First-principles data

Experimentally, bulk ZrTiO4 (alloy, Pbcn) has a band gap of 3.65 eV (diffuse reflectance at room temperature). GLLB-SC gives the (001) surface of ZrTiO4 (space group P2/c) (10.2 Å film) a computed smallest direct gap of 4.583 eV.

HSE06@PBE gives GeSiC₂ (110) (space group I-42d, tetragonal) (H-capped slab of thickness 7.9 Å) a computed smallest direct gap of 3.246 eV.

DFT-HSE06 gives Ti₂N₂O (110) (space group Cmc2₁, orthorhombic) (d_slab = 20.8 Å) (remark: doubtful: the cells may differ in a second way, such as a distortion that only some of them made, so their differences needn't come from the stated change) a computed smallest direct gap of 1.997 eV.

DFT-r2SCAN gives Hf3S4Se2 (space group Cm) a computed smallest direct gap of 1.085 eV.

DFT-PBE gives PbSiO₄ (100) (space group Pmn2₁, orthorhombic) (d_slab = 6.0 Å) a computed smallest direct gap of 0.409 eV.

HSE06@PBE gives an ultrathin sheet of Mo₂S₃Se (space group Pm, monoclinic) (1-layer-thick film) a computed smallest direct gap of 2.260 eV.

rev-vdW-DF2 gives an ultrathin sheet of BiSnSbTe₄ (space group R3m, rhombohedral) (1-layer-thick film) a computed smallest direct gap of 0.873 eV.

In experiments on C (diamond, Fd-3m), the smallest direct gap is 7.12 eV (onset of direct absorption, natural diamond, optical absorption). optB88-vdW gives hexagonal diamond (carbon) a computed smallest direct gap of 5.198 eV.

PBE0@PBE predicts that MgKSb (10-10) (space group P6₃mc, hexagonal) (d_slab = 4.2 Å) has a computed smallest direct gap of 2.808 eV.

DFT-HSE06 gives a (101)-oriented slab of lithium magnesium nitride (around 12 Å in thickness) a computed smallest direct gap of 2.122 eV.

r2SCAN+rVV10 predicts that an ultrathin sheet of In₂BrI (space group Amm2, orthorhombic) (3-layer slab) has a computed smallest direct gap of 1.726 eV.

DFT-PBE gives a (001) film of ZrSiO4 (about 13 Å thick, with Se for the outermost O) a computed smallest direct gap of 0.783 eV.

PBE+D3(BJ) gives an ultrathin sheet of GaSBr (space group Pmmn, orthorhombic) (1-layer-thick film) a computed smallest direct gap of 1.566 eV.

PBEsol+U predicts that TiGe₂O₆ (001) (space group C2, monoclinic) (d_slab = 11.6 Å) has a computed smallest direct gap of 3.500 eV.

PBEsol0 predicts that YSc2In2N5 (space group Imm2) has a computed smallest direct gap of 2.695 eV.

Measurements on bulk WS2 (P63/mmc) find a smallest direct gap of 1.98 eV (300 K, A exciton transition energy, exciton binding not added). PBE0@PBE gives an ultrathin sheet of 2H-tungsten disulfide (space group P6₃/mmc, hexagonal) (4-layer slab) a computed smallest direct gap of 2.982 eV.

HSE06+D3(BJ) gives Li₂ClF (110) (space group P4/mmm, tetragonal) (d_slab = 7.1 Å) a computed smallest direct gap of 7.606 eV.

Experiment gives BN (hexagonal (layered), P63/mmc) a smallest direct gap of 6.42 eV (film, 300 K, photocurrent excitation spectroscopy). DFT-PBEsol predicts that boron nitride (space group P-6m2, hexagonal) has a computed smallest direct gap of 4.360 eV.

DFT-HSE06 predicts that the (100) surface of MgTe3 (space group P-421m) (3.9 Å film) has a computed smallest direct gap of 1.770 eV.

DFT-PBEsol predicts that LiNaC₂ (100) (space group Imm2, orthorhombic) (d_slab = 4.1 Å) has a computed smallest direct gap of 3.936 eV.

HSE06@PBE gives Zn₂CdS₂Se (space group I-4m2, tetragonal) a computed smallest direct gap of 2.300 eV.

As measured, InTe (P63/mmc) has a band gap of 1.8 eV (film, 2 layers, scanning tunnelling spectroscopy). vdW-DF-cx predicts that an ultrathin sheet of indium monotelluride (space group R3m, rhombohedral) (1-layer-thick film) has a computed smallest direct gap of 1.629 eV.

PBEsol+D3 predicts that ZnSnSe₂ (space group R3m, rhombohedral) has a computed smallest direct gap of 0.393 eV.

DFT (LDA) predicts that CaFI (space group P6₃/mmc, hexagonal) has a computed smallest direct gap of 3.642 eV.

When As2Se3 (phase not stated) is measured, the smallest direct gap is 2.2 eV (single crystal, optical absorption and photoconduction). r2SCAN+rVV10 gives arsenic triselenide (space group P2₁/c, monoclinic) a computed smallest direct gap of 1.283 eV.

HSE03 gives HZO (110) (space group I4₁/a, tetragonal) (d_slab = 5.4 Å) a computed smallest direct gap of 4.074 eV.

DFT (LDA) gives an ultrathin sheet of GeAsSe (space group Pnna, orthorhombic) (3-layer slab) a computed smallest direct gap of 1.645 eV.

DFT-PBEsol predicts that titanium orthosilicate (100) (space group Cmmm, orthorhombic) (d_slab = 9.4 Å) has a computed smallest direct gap of 0.741 eV.

Measurements on bulk Ag2Se (P212121) find a band gap of 0.2 eV (polycrystal). HSE06@PBE predicts that silver selenide (100) (space group Cmcm, orthorhombic) (d_slab = 9.2 Å) has a computed smallest direct gap of 2.162 eV.

When bulk CaSe (NaCl type, Fm-3m) is measured, the smallest direct gap is 4.9 eV (single crystal, 2 K, direct gap at X point). DFT-PBEsol gives the (110) surface of rock-salt CaSe (space group Fm-3m) (4.2 Å film) a computed smallest direct gap of 2.568 eV.

In experiments on Cd0.8Zn0.2Te (alloy, F-43m), the optical gap is 1.57 eV (300 K, transmission cut-on energy, optical transmission). DFT-HSE06 predicts that ZnCd₄Te₅ (11-20) (space group R3m, rhombohedral) (d_slab = 9.1 Å) has a computed smallest direct gap of 2.230 eV.

Measurements on bulk InSe (rhombohedral, R3m) find a smallest direct gap of 1.35 eV. LAK gives an ultrathin sheet of indium monoselenide (space group R3m, rhombohedral) (2-layer slab) a computed smallest direct gap of 1.843 eV.